- Zn2SnO4 [P4122, No. 91]: r²SCAN D_calc 6.42 g/cm3, ΔE vs. competing phases 8 meV per atom, cohesive energy 4.24 eV/atom [experiment: Zn2SnO4 (spinel, Fd-3m): density 6.393 g/cm³ (X-ray density)]
- Th2N2Te [I4/mmm, No. 139]: HSEsol volume 21.4 A^3/atom [experiment: volume 21.81 Å³/atom (diffraction)]
- Mg17V6O32 [R-3m]: HSE06 computed Eg (direct) 4.02 eV, D_calc 3.47 g/cm3, ΔE vs. competing phases 45 meV per atom
- MoMnP [P-62m, No. 189], (11-21)-oriented surface: RPBE (remark: on the MoP side of (11−21), next to Mn and Mo) activation barrier Ea for dissociating gaseous N2 on the surface, calculated with the RPBE functional 0.57 eV, RPBE activation energy for N2* dissociation 0.88 eV, RPBE energy of the N2 dissociation transition state relative to the gas-phase molecule and clean surface 0.57 eV
- Ti4TaTe4 [I4/m, No. 87]: r²SCAN computed Eg (direct) 0.31 eV
- Na2MoTe4O12 [C2/c]: r²SCAN computed band gap 2.83 eV
- Cu5Au4Si [Cmmm, No. 65], (010)-oriented surface, slab: large: the study of adsorption in BEEF-vdW (on RPBE's structures) σ_BEEF-vdW(ΔE_ads(H)) 0.13 eV, σ_BEEF-vdW(ΔE_ads(O)) 0.23 eV, BEEF-vdW ensemble uncertainty in the adsorption energy difference between H and O 0.14 eV
- ordered In0.125Al0.875N [Cm, No. 8]: r²SCAN D_calc 3.92 g/cm3, ΔE vs. competing phases 46 meV per atom, cohesive energy 5.51 eV/atom
- Hf2FeCo5B2 [P4/mbm, No. 127], double counting: fixed, kelvin: 600: r2SCAN+DMFT at 600 K with a fixed double counting magnetic-ion contribution to the states at the poorer edge of the DMFT gap (0 if there is no gap or a wide band sets it) 0.00 %
- GeSi6N4 [P21, No. 4]: r²SCAN E_f -0.66 eV/atom
- CsLi17Nb18O36 [P-3m1, No. 164]: r²SCAN volume 9.8 A^3/atom
- BiRuO3(SeO4) [P-3]: r2SCAN+rVV10 E_f -0.98 eV/atom
- SrIn2Se2S2 [Cccm, No. 66]: HSEsol volume 26.9 A^3/atom
- Cu2Nb4O11 [P1, No. 1]: r²SCAN computed band gap 0.92 eV
- Cu4Mg3TeO8 [R-3m, No. 166]: HSE06 net spin moment 0.00 μB per atom
- Ti10O19 [C2/m, No. 12]: r²SCAN E_f -3.29 eV/atom [experiment: Ti10O19 (phase not stated): formation enthalpy -8967.7 kJ/mol (298 K)]
- Rb2HgF4 [Cmce]: r²SCAN electronic contribution to the dielectric constant from r2SCAN 2.39
- BiAsO3 [P21/c, No. 14]: r2SCAN+D4 volume 16.8 A^3/atom
- Ag4Hg4V3O12(PO4) [C2]: r²SCAN D_calc 6.97 g/cm3, ΔE vs. competing phases 4 meV per atom, cohesive energy 4.16 eV/atom
- Sc3Hf6Ti3AsTe23 [P31m, No. 157]: revTPSS volume 28.7 A^3/atom
- Ba2SrO3 [Immm, No. 71]: r²SCAN modulus of rigidity (G) 42 GPa, Young's modulus 107 GPa
- Au2Ti7N6 [P-3m1]: r²SCAN bulk modulus B 233 GPa
- WPt3 [P-3m1, No. 164], (0001)-oriented surface: RPBE (remark: on (0001), next to Pt) activation barrier Ea for dissociating gaseous H2O on the surface, calculated with the RPBE functional 1.38 eV, RPBE energy of the H2O dissociation transition state relative to the gas-phase molecule and clean surface 1.38 eV, RPBE energy of H2O fragments coadsorbed on neighboring sites 1.04 eV
- NiCr2O7 [R-3, No. 148]: r2SCAN+U bulk modulus B 26 GPa
- LaDyO2Cl2 [P21/m, No. 11]: r2SCAN+rVV10 volume 18.0 A^3/atom
- CaMo4Ru45Os6 [P-6m2, No. 187]: r²SCAN E_f 0.03 eV/atom
- BaGd4Si3O13 [P63, No. 173], site: Gd2: PBEsol, at the excited state's structure depth of the Ce³⁺ 5d level below the conduction band minimum 0.57 eV
- ordered Hf0.5Ti0.5O2 [P2/c, No. 13]: r²SCAN Wulff-averaged surface energy 1.17 J/m², percentage of total facet area from the dominant form in the equilibrium morphology 31 %, flatness of the Wulff polyhedron 1.18, particle elongation (Gibbs–Wulff construction) 1.34, sphericity of the equilibrium crystal shape 0.89, formation energy at a particle size of 5 nm -3.444 eV/atom
- RbCaAs [P4/nmm, No. 129]: r2SCAN+rVV10 volume 34.4 A^3/atom
- Eu3Sc4O9 [R3, No. 146]: r²SCAN ΔE vs. competing phases 62 meV per atom
- Ba4SnTe5 [I4, No. 79], H_i center: r2SCAN, against HSE06's band edges donor ionization energy 1.26 eV, defect acceptor level above the valence band edge 1.10 eV, depth of the deepest CTL from the closest band edge 1.10 eV, formation energy of H_i⁺ at the VBM 0.63 eV
- Lu2Fe3O7 [Pnnm]: HSE06 computed Eg (direct) 0.85 eV